Calculated properties

compound; space group; case; observed; theory; remark; result
Ba2 Ge1 Se4; #11; -; -; HSE06 hybrid DFT; -; enthalpy of formation -1.54 eV atom⁻¹
C8H6S2; #14; -1.5% axial strain in the [001] direction; -; PBEsol+D3(BJ); -; conduction-band effective mass 3.08 mₑ
Tl4F3Br; Pmmm; -; -; vdW-DF-cx; without LO-TO splitting; top zone-centre optical mode 201 cm-1
In1 S1 Sc2; #166; -3% axial strain in the [1-100] direction; -; PET-MAD-S 1.6 (machine-learned potential); -; "E(ε) − E(0) 6.173 meV per atom; uniaxial stress σ (positive in tension) -3.196 GPa"
Ce1 In3 Y2; #123; -; -; HISS; -; total magnetic moment per atom 0.16 μB/atom
tantalum disulfide; #166; P = 2 GPa; TaS2 (Fmm2) at ambient pressure: volume = 35.06 Å³/atom (diffraction); vdW-DF-cx; -; average volume per atom 18.3 Å³/atom
potassium cyanide; #160; P = 5 GPa; -; BLYP; -; conduction-band effective mass 0.88 mₑ
Cl2 Ge1 Y2; #166; -; -; PET-MAD-S 1.6 (machine-learned potential); doubtful: it includes the strain energy of another functional's geometry; enthalpy of formation -1.94 eV atom⁻¹